First-principles data

crystal	symmetry	case	theory	result	lab value
Ba2ZrTiO6	Fm-3m	at 6 GPa	DFT (PBEsol)	mass per unit volume 6.449 g/cc; mean nearest-neighbour (NN) spacing 2.149 Å; shortest distance between titanium and a neighbouring atom 1.958 Å	-
VS$_2$	P$\bar{3}$m1, no. 164	-	PBE+D3(BJ)	mass per unit volume 3.990 g/cc; mean nearest-neighbour (NN) spacing 2.332 Å; unit-cell edge length a 3.139 Å; c-axis length 5.613 Å; avg. NN distance at the V site (6 neighbors) 2.332 Å	a = 3.22 Å
HfMnGa2	Cmmm	-	DFT (PBEsol)	mass per unit volume 10.03 g/cc; mean nearest-neighbour (NN) spacing 2.666 Å; unit-cell edge length a 5.520 Å; unit-cell parameter b 11.14 Å; c-axis length 4.016 Å; avg. NN distance at the Hf site (12 neighbors) 2.829 Å	-
MgCd3S2Te2	P3m1	-	DFT (PBE)	mass per unit volume 4.692 g/cc; mean nearest-neighbour (NN) spacing 2.633 Å; unit-cell edge length a 4.401 Å; c-axis length 14.37 Å; avg. NN distance at the Cd site (4 neighbors) 2.747 Å	-
Mg3As2O8	P21/c	-	DFT (PBE)	mass per unit volume 3.234 g/cc; mean nearest-neighbour (NN) spacing 1.785 Å; unit-cell edge length a 5.368 Å; unit-cell parameter b 8.470 Å; c-axis length 9.136 Å; β angle of the conventional unit cell 119.9 degrees	-
ZrMoN$_2$	P3m1, no. 156	-	DFT (PBEsol)	mass per unit volume 6.749 g/cc; mean nearest-neighbour (NN) spacing 2.003 Å; unit-cell edge length a 3.203 Å; c-axis length 5.959 Å; avg. NN distance at the Zr site (4 neighbors) 2.097 Å	-
YTaO4	P-4m2	-	DFT (PBEsol)	mass per unit volume 8.247 g/cc; mean nearest-neighbour (NN) spacing 2.097 Å; unit-cell edge length a 3.555 Å; c-axis length 5.320 Å; avg. NN distance at the Y site (4 neighbors) 2.170 Å	YTaO4 (phase not stated): density = 7.5 g/cm³ (Nb-activated phosphor)
CaCdO2	P4/mmm	-	DFT (PBEsol)	mass per unit volume 5.383 g/cc; mean nearest-neighbour (NN) spacing 2.256 Å; unit-cell edge length a 4.253 Å; c-axis length 3.146 Å; avg. NN distance at the Cd site (4 neighbors) 2.127 Å	-
Li3BiS3	R3c	-	DFT (PBEsol)	mass per unit volume 4.054 g/cc; mean nearest-neighbour (NN) spacing 2.412 Å; unit-cell edge length a 10.75 Å; c-axis length 8.008 Å; avg. NN distance at the S site (5 neighbors) 2.481 Å	-
HfSnSe$_4$	Cmmm, no. 65	-	DFT (PBEsol)	mass per unit volume 6.460 g/cc; mean nearest-neighbour (NN) spacing 2.635 Å; unit-cell edge length a 8.878 Å; unit-cell parameter b 9.051 Å; c-axis length 3.922 Å; avg. NN distance at the Sn site (6 neighbors) 2.697 Å	-
RuSi$_2$	Fm$\bar{3}$m, no. 225	-	DFT (PBEsol)	mass per unit volume 5.823 g/cc; mean nearest-neighbour (NN) spacing 2.442 Å; unit-cell edge length a 5.639 Å; avg. NN distance at the Ru site (8 neighbors) 2.442 Å	-
half-Heusler ScNiBi	F$\bar{4}$3m, no. 216	-	DFT (PBEsol)	mass per unit volume 8.844 g/cc; mean nearest-neighbour (NN) spacing 2.671 Å; unit-cell edge length a 6.169 Å; avg. NN distance at the Bi site (4 neighbors) 2.671 Å	a = 6.182 Å (powder XRD)
Sc$_2$NAs	P3m1, no. 156	-	DFT (PBEsol)	mass per unit volume 3.775 g/cc; mean nearest-neighbour (NN) spacing 2.224 Å; unit-cell edge length a 3.744 Å; c-axis length 6.481 Å; mean first-shell distance ⟨R⟩ for the Sc site 2.187 Å	-
CrHfN$_2$	P4/mmm, no. 123	-	DFT (PBE)	mass per unit volume 10.11 g/cc; unit-cell edge length a 3.118 Å; c-axis length 4.370 Å; avg. NN distance at the Hf site (6 neighbors) 2.198 Å	-
rock-salt SnS	-	(001) plane strained biaxially by +1%	DFT (PBEsol)	mass per unit volume 5.225 g/cc; mean nearest-neighbour (NN) spacing 2.860 Å; distance from sulfur to the closest atom in its first coordination shell 2.860 Å; maximum first-shell S–neighbour separation r$_{max}$ 2.894 Å; out-of-plane strain normal to (001) -0.184 %	unstrained SnS (orthorhombic, Pnma): density = 5.08 g/cm³
La2BiAlO6	P4/mmm	-	r2SCAN meta-GGA	mass per unit volume 7.177 g/cc; mean nearest-neighbour (NN) spacing 2.122 Å; unit-cell edge length a 4.179 Å; c-axis length 8.078 Å; avg. NN distance at the Bi site (6 neighbors) 2.152 Å	-
HfSiO$_4$	P$\bar{4}$m2, no. 115	-	DFT (PBE)	mass per unit volume 7.214 g/cc; mean nearest-neighbour (NN) spacing 1.878 Å; unit-cell edge length a 3.326 Å; c-axis length 5.628 Å; avg. NN distance at the Si site (4 neighbors) 1.814 Å	HfSiO4 (hafnon, I41/amd): density = 6.97 g/cm³ (calculated from X-ray cell, synthetic)
GaS	P6$_3$/mmc, no. 194	initialized in the wurtzite phase	r²SCAN+D3(BJ)	mass per unit volume 4.043 g/cc; mean nearest-neighbour (NN) spacing 2.520 Å; unit-cell edge length a 4.365 Å; c-axis length 5.066 Å; shortest distance between gallium and a neighbouring atom 2.520 Å	GaS (hexagonal (lamellar), P63/mmc): density = 3.86 g/cm³
SrSi$_2$	R$\bar{3}$m, no. 166	-	r2SCAN meta-GGA	mass per unit volume 3.293 g/cc; mean nearest-neighbour (NN) spacing 2.675 Å; unit-cell edge length a 3.954 Å; c-axis length 32.13 Å; avg. NN distance at the Sr site (7 neighbors) 3.216 Å	SrSi2 (cubic, P4332): density = 3.45 g/cm³ (about 1.5 wt% Ca impurity, X-ray density)
ZrNbN$_2$	I4$_1$/amd, no. 141	-	DFT (PBE)	mass per unit volume 7.701 g/cc; mean nearest-neighbour (NN) spacing 2.241 Å; unit-cell edge length a 4.510 Å; c-axis length 8.996 Å; avg. NN distance at the Zr site (6 neighbors) 2.257 Å	-
ScBN$_2$	P3m1, no. 156	-	DFT (PBEsol)	mass per unit volume 3.492 g/cc; mean nearest-neighbour (NN) spacing 1.686 Å; unit-cell edge length a 3.043 Å; c-axis length 4.969 Å; avg. NN distance at the Sc site (4 neighbors) 2.004 Å	-
SrMg	Pm-3m	-	r2SCAN meta-GGA	mass per unit volume 2.516 g/cc; mean nearest-neighbour (NN) spacing 3.634 Å; unit-cell edge length a 4.196 Å; avg. NN distance at the Mg site (8 neighbors) 3.634 Å	-
In$_7$AlP$_6$Sb$_2$	Pm, no. 6	-	r2SCAN meta-GGA	mass per unit volume 4.812 g/cc; mean nearest-neighbour (NN) spacing 2.543 Å; unit-cell edge length a 7.383 Å; unit-cell parameter b 4.242 Å; c-axis length 14.11 Å; β angle of the conventional unit cell 100.3 degrees	-
In$_4$PAs$_3$	Amm2, no. 38	-	DFT (PBEsol)	mass per unit volume 5.399 g/cc; mean nearest-neighbour (NN) spacing 2.594 Å; unit-cell edge length a 4.270 Å; unit-cell parameter b 8.542 Å; c-axis length 12.06 Å; avg. NN distance at the In site (4 neighbors) 2.614 Å	-
Ga2PCl	P-6m2	-	rev-vdW-DF2	mass per unit volume 2.977 g/cc; mean nearest-neighbour (NN) spacing 2.475 Å; unit-cell edge length a 3.856 Å; c-axis length 17.84 Å; avg. NN distance at the Ga site (3 neighbors) 2.475 Å	-
BAlN$_2$	P4/mmm, no. 123	-	DFT (PBEsol)	mass per unit volume 3.909 g/cc; mean nearest-neighbour (NN) spacing 1.907 Å; unit-cell edge length a 2.707 Å; c-axis length 3.814 Å; avg. NN distance at the B site (6 neighbors) 1.912 Å	-
Pb$_3$Hf$_2$NbO$_9$	P4/mmm, no. 123	-	r2SCAN meta-GGA	mass per unit volume 9.760 g/cc; mean nearest-neighbour (NN) spacing 2.202 Å; unit-cell edge length a 4.100 Å; c-axis length 12.30 Å; avg. NN distance at the Nb site (6 neighbors) 2.032 Å	-
FeNiO$_2$	P4/mmm, no. 123	-	DFT (PBE)	mass per unit volume 6.323 g/cc; mean nearest-neighbour (NN) spacing 2.091 Å	-
HfGeSi$_2$O$_8$	P3m1, no. 156	-	r2SCAN meta-GGA	mass per unit volume 2.937 g/cc; mean nearest-neighbour (NN) spacing 1.670 Å; unit-cell edge length a 5.468 Å; c-axis length 9.505 Å; avg. NN distance at the Hf site (4 neighbors) 1.895 Å	-
GeTiO$_4$	F$\bar{4}$3m, no. 216	(001) plane strained biaxially by -4.5%	DFT (PBE)	mass per unit volume 2.268 g/cc; mean nearest-neighbour (NN) spacing 1.749 Å; distance from titanium to the closest atom in its first coordination shell 1.797 Å; maximum first-shell Ti–neighbour separation r$_{max}$ 1.797 Å; out-of-plane strain normal to (001) 6.663 %	-
cubic perovskite cesium cadmium fluoride	-	-1% uniaxial strain along [110]	DFT (PBEsol)	mass per unit volume 5.635 g/cc; mean nearest-neighbour (NN) spacing 2.412 Å; distance from cesium to the closest atom in its first coordination shell 3.130 Å; maximum first-shell Cs–neighbour separation r$_{max}$ 3.177 Å; avg. transverse strain ε$_T$ 0.339 %	unstrained CsCdF3 (perovskite (cubic), Pm-3m): density = 5.639 g/cm³ (298 K, X-ray)
Li$_2$SbBiO$_6$	R3, no. 146	-	DFT (PBEsol)	mass per unit volume 6.136 g/cc; mean nearest-neighbour (NN) spacing 2.032 Å; unit-cell edge length a 5.349 Å; c-axis length 14.44 Å; avg. NN distance at the Sb site (6 neighbors) 2.012 Å	-